DFT results

Task: estimate the DFT-r2SCAN result for Mo₂Ru₃Cu₂Rh (No. 38).
Answer: volume 13.6 Å³/atom

Task: estimate the MACE-MPA-0+D3(BJ) (machine-learned potential) result for Ag₂NaTa₃O₉ (No. 164).
Answer: volume 12.6 Å³/atom

Task: estimate the DFT-r2SCAN result for BeHg₃Te₄ (No. 156).
Answer: volume 32.2 Å³/atom

Q: What does DFT-HSE06 give for NbCu₃ (No. 129)?
A: The volume is 13.5 Å³/atom.

Task: estimate the PET-MAD-S 1.6+D3(BJ) (machine-learned potential) result for CsBrF₂ (No. 58).
Answer: volume 27.2 Å³/atom

Q: What does PET-OMAD-S (machine-learned potential) give for SrCdSn₂O₆ (No. 146)?
A: The volume is 13.8 Å³/atom.

In experiments on SbSBr (Pnma) at ambient pressure, the volume is 26.01 Å³/atom (diffraction).
Task: estimate the rVV10 result for SbSBr (No. 12) (under 2 GPa).
Answer: volume 26.0 Å³/atom

Q: What does PET-MAD-S 1.6 (machine-learned potential) give for Ge₄SSeTe₂ (No. 160)?
A: The volume is 25.1 Å³/atom.

Task: estimate the DFT-PBEsol result for PbLaLiSeTe₂ (No. 63).
Answer: volume 28.9 Å³/atom

Q: What does DFT-r2SCAN give for Mg₂C₃ (No. 12)?
A: The volume is 10.8 Å³/atom.

Task: estimate the DFT-PBEsol result for Pt₂IBr₃ (No. 1).
Answer: volume 28.8 Å³/atom

Q: What does MACE-MPA-0 (machine-learned potential) give for MoW₂N₆ (No. 21)?
A: The volume is 21.3 Å³/atom.

In the lab, InNbO4 (P2/c) shows a volume of 11.96 Å³/atom (diffraction).
Q: What does DFT (LDA) give for InNbO4 (P2/c)?
A: The volume is 11.6 Å³/atom.

Q: What does rVV10 give for NBrCl (No. 2) (+1.6% (100) biaxial strain)?
A: The volume is 27.0 Å³/atom.

Q: What does optPBE-vdW give for AlP₃ (No. 166)?
A: The volume is 17.6 Å³/atom.

Task: estimate the r2SCAN+rVV10 result for Al₂Ge (No. 164).
Answer: volume 19.1 Å³/atom

Q: What does DFT-PBEsol give for TlKF₂ (No. 166)?
A: The volume is 19.7 Å³/atom.

Q: What does SCAN+rVV10 give for BeCd₄SSe₄ (No. 44)?
A: The volume is 25.1 Å³/atom.

Task: estimate the r2SCAN+SOC result for ZrAuCu4 (F-43m) (+0.8% biaxial strain in the (111) plane).
Answer: volume 13.9 Å³/atom

Task: estimate the PET-OMat-S+D3(BJ) (machine-learned potential) result for AuAlS₂ (No. 13).
Answer: volume 18.4 Å³/atom

Q: What does TM give for TaNiSi (No. 216) (-1% (001) biaxial strain)?
A: The volume is 14.6 Å³/atom.

Task: estimate the SCAN result for Al₂PtPd (No. 123).
Answer: volume 13.9 Å³/atom

Task: estimate the DFT (LDA) result for GaBP₂ (No. 160) (+1.5% (10-10) biaxial strain).
Answer: volume 15.7 Å³/atom

In the lab, unstrained WAlO4 (C2/m) shows a volume of 9.78 Å³/atom (diffraction).
Task: estimate the DFT-HSE06 result for WAlO₄ (No. 12) (+1% (010) biaxial strain).
Answer: volume 10.0 Å³/atom